Calculated properties

Experiment gives MgO2 (Pa-3) an optical gap of 4.41 eV (nanostructure, UV-Vis absorption). At the DFT-HSE06 level, a Be-on-O substitution (Be_O) in cubic magnesium dioxide (MgO2) [No. 205] (dopant: Be, 12.5%) shows a computed widest gap in the density of states around E_F of 3.538 eV and a computed E_gap (HOMO-LUMO) of 3.538 eV.
At the r2SCAN+D3(BJ)-ATM level, Ba4N2HBr [R-3m] shows a computed widest gap in the density of states around E_F of 1.314 eV and a computed E_gap (HOMO-LUMO) of 1.314 eV.
At the optB88-vdW level, triclinic scandium sesquitelluride (Sc2Te3) [No. 2] shows a computed widest gap in the density of states around E_F of 0.237 eV and a computed E_gap (HOMO-LUMO) of 0.237 eV.
According to DFT-HSE06, a neutral missing Si atom (V_Si) in tetragonal MnNa2SiSe4 [No. 81] (cell size N_atoms = 32) has a computed widest gap in the density of states around E_F of 1.829 eV, a computed E_gap (HOMO-LUMO) of 0.721 eV, a net μ_spin per cell of 0.000 Bohr magnetons and a maximum site-projected spin moment of 4.106 Bohr magnetons.
As measured, undoped CdP2 (phase not stated) has a band gap of 2.02 eV. At the DFT-PBEsol level, Hg substituting for Cd in CdP2 [Pna21] (1 in 8) (remark: doubtful: the k-points may have missed a band edge, or a crossing of bands) shows a computed widest gap in the density of states around E_F of 1.417 eV and a computed E_gap (HOMO-LUMO) of 1.417 eV.
At the HSE12s level, a P-on-As substitution (P_As) in monoclinic NiCs2As2 [No. 15] (site fraction 1/12) (remark: doubtful: the step to a band edge, which was taken from another method's bands, may not hold here) shows a computed widest gap in the density of states around E_F of 1.890 eV and a computed E_gap (HOMO-LUMO) of 1.890 eV.
At the HISS level, triclinic ZnCd2S2Se [No. 1] shows a computed widest gap in the density of states around E_F of 2.370 eV and a computed E_gap (HOMO-LUMO) of 2.370 eV.
At the DFT-HSE06 level, a neutral Br vacancy (site 1 of 3) in Rb3Mn2Br7 [I4/mmm] (24-atom cell) (remark: not the ground state; doubtful: the moment doesn't fit the electron count, so bands are partly filled on this k-mesh) shows a computed widest gap in the density of states around E_F of 2.760 eV, a computed E_gap (HOMO-LUMO) of 0.000 eV, a net μ_spin per cell of 19.75 Bohr magnetons and a maximum site-projected spin moment of 4.540 Bohr magnetons.